Simulation summary

With HSE12s, we obtain for Au5Zn2Al2 (C2/m) a calculated energy gap of 0.00 eV. Calculations on dilithium oxide (P4₂/mnm) with r²SCAN yield a V/N of 9.3 Å³ per atom. Measurements on Li2O (Fm-3m) find a volume of 8.18 Å³/atom (diffraction). Calculations on BiY₄Mg₃ (112̄0) (R3̄m) (film 10.6 angstroms in thickness) with HSE yield a calculated energy gap of 0.00 eV. With r²SCAN, we obtain for a neutral Au vacancy (site 3 of 4) in PdAu7Ag4 (P-1) (24-atom cell, from the pure elements) a defect formation enthalpy ΔH_f of 0.84 eV. Calculations on the (010) surface of Sr2ScZrO6 (P21/c) (11.6 Å film) with GGA-PBEsol yield a surface energy γ of 1.07 J m⁻². Calculations on AlIn₄P₂Sb₃ (100) (C2) (film 14.6 angstroms in thickness) with r²SCAN yield a surface energy γ of 0.73 J m⁻². Calculations on HfTi3Ga2 (Pmc21) with GGA-PBEsol yield a θ_D^el of 349.1 K. With HSEsol, we obtain for a neutral Se vacancy (next to 3 In) in a sheet of InSe2 (24-atom cell) a calculated widest gap in the density of states around E_F of 0.335 eV, a calculated gap between the highest occupied and lowest unoccupied levels of 0.279 eV, a net spin magnetization integrated over the cell of 2 μB and a highest spin magnetic moment among all atomic sites of 0.345 μB. With HSEsol, we obtain for an ultrathin sheet of MgGeF₄ (P1) (2 layers thick) a calculated energy gap of 5.79 eV. With DSH, we obtain for Hg₂CdSTe₂ (C2) a calculated widest gap in the density of states around E_F of 2.064 eV and a calculated gap between the highest occupied and lowest unoccupied levels of 2.064 eV. With HSE12s, we obtain for PdTa₃ (100) (Cmmm) (film 5.2 angstroms in thickness) (remark: doubtful: it includes the strain energy of another functional's geometry) a surface energy γ of 2.71 J m⁻². With r2SCAN-L, we obtain for BiSbSSeTe (Pm) a calculated energy gap of 0.45 eV. Calculations on Cr₂W₆V₃ (110) (C2/m) (film 12.7 angstroms in thickness) with HSE (remark: doubtful: it includes the strain energy of another functional's geometry) yield a surface energy γ of 3.69 J m⁻². Calculations on RbO4I (I41/a) with r²SCAN yield a V/N of 18.9 Å³ per atom. As measured, it has a volume of 19.04 Å³/atom (diffraction). Calculations on phosphorus at the nitrogen position in Zr₆N (C2/m) (1 in every 4 substituted) with r2SCAN+SOC yield an electronic DOS in a window of about ±0.4 eV centered on the Fermi energy of 0.855 states/eV per atom. With PET-MAD-S 1.6 (machine-learned potential), we obtain for AlAu₈Pd₂ (100) (C2/m) (film 13.8 angstroms in thickness) a surface energy γ of 1.24 J m⁻². With PET-OMat-S (machine-learned potential), we obtain for the (010) surface of SrTiO3 (P21/m) (3.8 Å film) a surface energy γ of 0.62 J m⁻². With PET-MAD-S 1.6 (machine-learned potential), we obtain for the neutral mercury vacancy in HgCdSeTe (R3m) (28-atom supercell, elemental reference states) a defect formation enthalpy ΔH_f of 1.85 eV. Calculations on the (110) surface of Ba2PN3 (Cmcm) (16.4 Å film) with SCAN yield a valence band maximum below the vacuum level of 2.37 eV. Calculations on chromium at the manganese position in Fe₄Mn (R3̄m) (1 in every 7 substituted) with GGA-PBEsol (remark: doubtful) yield an electronic DOS in a window of about ±0.4 eV centered on the Fermi energy of 1.090 states/eV per atom, a spin polarization P close to the Fermi level of 37.22 %, a net spin magnetization integrated over the cell of 62.86 μB and a highest spin magnetic moment among all atomic sites of 2.100 μB. With DFT-LDA, we obtain for MnTl₂GeCl₆ (R3̄) (remark: not the ground state) a net magnetic moment μ of 0.50 μB/atom. With LAK, we obtain for zirconium at the hafnium position in MnCr₃Hf₂ (R3̄m) (1 in every 8 substituted) (remark: doubtful: it includes the strain energy of another functional's geometry) a substitutional energy of 0.28 eV. Calculations on neutral manganese on the aluminum site in AlAu₂Mn (P4/mmm) (32-atom supercell) with HSE (remark: not the ground state) yield an electronic DOS in a window of about ±0.4 eV centered on the Fermi energy of 0.294 states/eV per atom, a spin polarization P close to the Fermi level of -19.87 %, a net spin magnetization integrated over the cell of 40.05 μB and a highest spin magnetic moment among all atomic sites of 4.460 μB. With r²SCAN, we obtain for Al₂GaLaO₆ (P1̄) an electron band mass of 0.45 m_e. Calculations on titanium at the niobium position in ZnMoNb₂ (P4/mmm) (1 in every 16 substituted) with PET-MAD-S 1.6 (machine-learned potential) yield a substitutional energy of -0.41 eV. With rev-vdW-DF2, we obtain for ZnPd₆Si (100) (I4/mmm) (film 10.1 angstroms in thickness) (remark: doubtful: it includes the strain energy of another functional's geometry) a surface energy γ of 1.55 J m⁻². With GGA-PBEsol, we obtain for SiSn (Pnnm) a ΔE_f of 0.11 eV atom⁻¹. With rVV10, we obtain for a sheet of Hf2VS4Te2 (C2/m) (2 layers) a spin polarization P close to the Fermi level of 77.81 % and a highest spin magnetic moment among all atomic sites of 1.420 μB. Calculations on the (110) surface of Hf5CN4 (C2/m) (9.1 Å film) with r2SCAN+SOC yield a workfunction of 3.52 eV. With r²SCAN, we obtain for chromium at the manganese position (next to 6 Co and 6 Mn) in Co₂Fe₂Mn (P3m1) (16.7% Cr doping) (remark: doubtful) an electronic DOS in a window of about ±0.4 eV centered on the Fermi energy of 1.163 states/eV per atom, a spin polarization P close to the Fermi level of -39.12 %, a net spin magnetization integrated over the cell of 59.32 μB and a highest spin magnetic moment among all atomic sites of 2.737 μB. With HSE, we obtain for Cd substituting for Sn in cubic BaSnO3 (Pm-3m) (1 in 8) a calculated widest gap in the density of states around E_F of 2.652 eV and a calculated gap between the highest occupied and lowest unoccupied levels of 0.000 eV. Experimentally, undoped BaSnO3 (perovskite, Pm-3m) has a band gap of 3.1 eV. Calculations on HgCdMg₂Se₄ (010) (Cm) (film 8.6 angstroms in thickness) with HISS+SOC yield a calculated direct gap E_g,dir of 2.858 eV.